Calculated properties

Formula	Symmetry	Case	Method	Remark	Result	experiment
monoclinic Ca1 Rb2 S2 Se2 Zn2	Cm	-	HSE06	-	compression modulus 27 GPa	-
rhombohedral In2 S1	R-3m	Cd-on-In substitution (3-fold site), 1 of 16 replaced	r²SCAN	-	a 3.929 Å; lattice parameter c 33.90 Å; average bond length at the dopant site (3 nearest neighbors) 2.770 Å; ΔV/V (per-atom volumes) -0.210 %	-
monoclinic C6 Hf5 Sc1	C2/m	-	EV93	-	calculated band-gap energy 0.00 eV	-
orthorhombic Cd3 Hg2 S4 Te1(100) slab	Imm2	8.5 Å thick layer	vdW-DF2	-	calculated band-gap energy 0.63 eV	-
orthorhombic ordered GaP0.125As0.875	Fmm2	neutral As-on-Ga antisite (site 2 of 4), relative to the pure elements, supercell of 32 atoms	r²SCAN	-	formation energy 2.51 eV	-
tetragonal Co1 Rh4 V4	I4/mmm	-	r2SCAN+rVV10	-	E_form -0.29 eV per atom	-
monoclinic Hf2 S10 Sn2 Zr1	Cm	2D sheet, layer count 2	r2SCAN+rVV10	-	electron effective mass 0.50 m₀	-
monoclinic Hg1 Se1	Cm	-	Stillinger-Weber (force field)	-	V/N 28.2 Å³/atom	Hg1 Se1 (F-43m): volume = 28.07 Å³/atom (diffraction)
triclinic Ga1 H1 O3 S1	P-1	-	PBEsol	-	V/N 13.5 Å³/atom	-
BaPtIn5	P4/mmm	neutral Ba vacancy, 28-atom cell, from the pure elements	r2SCAN+SOC	-	formation energy 2.14 eV	-
La2ScAg	P4mm	(110) surface, 20.1 Å film	MS-B86bl	-	DOS within ~0.2 eV of E_F 1.288 states/eV per atom	-
trigonal Pt3 S3 Se7 Sn2	P3m1	In-on-Sn substitution (next to 6 Se), 1 of 6 replaced	rVV10	-	a 3.813 Å; lattice parameter c 26.88 Å; average bond length at the dopant site (6 nearest neighbors) 2.768 Å; ΔV/V (per-atom volumes) -1.069 %	-
hexagonal Ge1 Ni2	P63/mmc	-	PBEsol	-	DOS within ~0.4 eV of E_F 0.565 states/eV per atom	-
Pd8Te	I4/mmm	(110) surface, 11.7 Å film	PBEsol	-	DOS within ~0.2 eV of E_F 1.095 states/eV per atom	-
Sr2TiPbO6	P21/c	F substituting for O (site 2 of 3), 1 in 24	HSE06	doubtful: it includes the strain energy of another functional's geometry	substitution energy E_sub -0.97 eV	-
cubic B1 Co6 Hf2(111) slab	Fm-3m	17.2 Å thick layer	PBEsol+DMFT	-	largest lasting magnetic moment of any d shell in the paramagnetic regime 0.543 Bohr magnetons; maximum short-time (τ = 0) d-shell moment 1.493 Bohr magnetons; mass enhancement m*/m 1.742	-
PrAu2Si2	I4/mmm	-	PBEsol	-	magnetic moment 0.43 μB per atom	-
monoclinic Al5 Ge1 In6 P10 Sb2	Cm	dopants on mutually distant sites	r2SCAN+SOC	-	DOS within ~0.4 eV of E_F 0.110 states/eV per atom	-
chalcopyrite CdSiSb2	-	Ga-on-Si substitution, 1 of 8 replaced	LDA	-	calculated E_gap (HOMO-LUMO) 0.000 eV	-
trigonal Hf1 N1 Ti1	P3m1	-	r²SCAN	-	DOS within ~0.4 eV of E_F 0.687 states/eV per atom	-
rhombohedral Br6 Mg1 Sn1	R-3	-	r²SCAN	-	V/N 28.8 Å³/atom	-
cubic Co1 Ga1 Sn1	F-43m	Zn-on-Ga substitution, 1 of 8 replaced	rev-vdW-DF2	-	DOS within ~0.4 eV of E_F 0.716 states/eV per atom	-
triclinic Mg2 Pb2 Se3 Te1	P1	neutral Pb vacancy (next to 4 Se and 2 Te), relative to the pure elements, supercell of 32 atoms	PBEsol	-	formation energy 1.82 eV	-
monoclinic Ba1 Ca1 O6 Zn4	C2/m	-	HSE06	-	calculated band-gap energy 2.95 eV	-